r2SCAN meta-GGA gives Ag (Fm-3m) (no spin) a mass density of 10.36 g/cm3, an atomisation energy per atom of 2.87 eV atom⁻¹ and a N(E_F) of 0.259 per eV per atom. Experimentally, Ag (Fm-3m) has a density of 10.5 g/cm³ (pure) and a cohesive energy of 2.95 eV per atom (0 K).
r2SCAN+rVV10 gives Zn2Ge2SbP3 (No. 5) an atomic volume of 21.6 Å³ per atom.
r2SCAN meta-GGA gives alpha-NaVO3 (C2/c) an atomic volume of 13.8 Å³ per atom. As measured, NaVO3 (Cc) has a volume of 13.74 Å³/atom (diffraction).
the study of adsorption in BEEF-vdW (on RPBE's structures) predicts that the (010) surface of LiNb2O4 (Pnnm) has a BEEF-vdW ensemble uncertainty in the H adsorption energy of 0.14 eV.